MgZnGeSiAs4 (space group I-4), +1.2% uniaxial strain along [110] by HSE06 => calculated lowest direct bandgap 1.664 eV, E(ε) − E(0) 0.907 meV atom⁻¹, uniaxial stress (tension positive) 1.083 GPa
Cd4ZnS4Te (space group Imm2) by LDA => calculated lowest direct bandgap 0.330 eV
Pb5SO8 (space group P21/c), biaxial ε∥ = +1%, (001) plane by HSEsol+SOC => calculated lowest direct bandgap 3.158 eV
BiNbO4 (space group Cmc21), ε_[100] = -2%, uniaxial by r²SCAN => calculated lowest direct bandgap 3.174 eV [experimental value: unstrained BiNbO4 (P-1): band gap 3.36 eV (powder, diffuse reflectance)]
HfPt2Se4Te2 (space group Cm), biaxial ε∥ = +1%, (001) plane by r2SCAN+D3(BJ) (remark: doubtful: the gap is so narrow that the bands may be crossed or inverted) => calculated lowest direct bandgap 0.531 eV
NICl6 (space group P-421m) by rev-vdW-DF2 => calculated lowest direct bandgap 1.300 eV
Ag3AuHg2O8 (space group P-1), -1% uniaxial strain along [100] by PBEsol => calculated lowest direct bandgap 0.762 eV
BiOF (space group P3m1) by r2SCANh => calculated lowest direct bandgap 3.561 eV, median optical transition energy E_med 7.170 eV [experimental value: BiOF (P4/nmm): band gap 3.64 eV (optical gap)]
AlSBr (space group P21/m), at the lattice parameters of AlSCl by r²SCAN => calculated lowest direct bandgap 3.335 eV
CaPdO3 (space group P63/mmc), at 12 GPa by HSE06 => calculated lowest direct bandgap 3.369 eV, hole effective mass (harmonic mean over directions) 2.014 m_e
CdI2-type GeS2 by HSE06+D3(BJ) => calculated lowest direct bandgap 2.098 eV
BiNSe2F6 (space group Cmmm) by PBEsol => calculated lowest direct bandgap 1.205 eV
C16H4F6N2S2 (space group P-1) by HSE06+D3 => calculated lowest direct bandgap 3.166 eV
Mg2TiO4 (space group I4/mmm) by HSE03 => calculated lowest direct bandgap 3.334 eV
C2H8ClN (space group C2/m) by HSE06+D3 => calculated lowest direct bandgap 7.021 eV, hole effective mass (harmonic mean over directions) 2.058 m_e
CsKH2Cl4 (space group I422) by TPSSh => calculated lowest direct bandgap 6.477 eV
Cd4ZnHgSe6 (space group P1) by B3LYP => calculated lowest direct bandgap 1.539 eV
C16H16N2S4 (space group P-1) by DD-RSH-CAM => calculated lowest direct bandgap 4.544 eV
C2H6Hg (space group P21/c), at the lattice parameters of C2H6Zn by mBEEF => calculated lowest direct bandgap 4.765 eV
BaF2 (space group P4/nmm) by WC => calculated lowest direct bandgap 6.440 eV [experimental value: BaF2 (Fm-3m): smallest direct gap 11.0 eV (far-UV reflectance)]
ordered HfS1.5Se0.5 (space group Cm) by optB86b-vdW => calculated lowest direct bandgap 0.984 eV
Ba2Sr2Se3Te (space group Pmmm), (001) in-plane biaxial strain of +2%, no out-of-plane cell relaxation by AM05 => calculated lowest direct bandgap 2.292 eV
ZnC2N2S2 (space group C2/c) by r2SCAN+D4 => calculated lowest direct bandgap 2.736 eV
skippenite (Bi2Se2Te) (space group R-3m), ε_[0001] = +1.2%, uniaxial by HSE06+D3 => calculated lowest direct bandgap 1.440 eV, median optical transition energy E_med 3.027 eV, E(ε) − E(0) 0.340 meV atom⁻¹, uniaxial stress (tension positive) 0.265 GPa [experimental value: unstrained Bi2Se2Te (alloy, R-3m): band gap 0.25 eV (ARPES at 10-80 K)]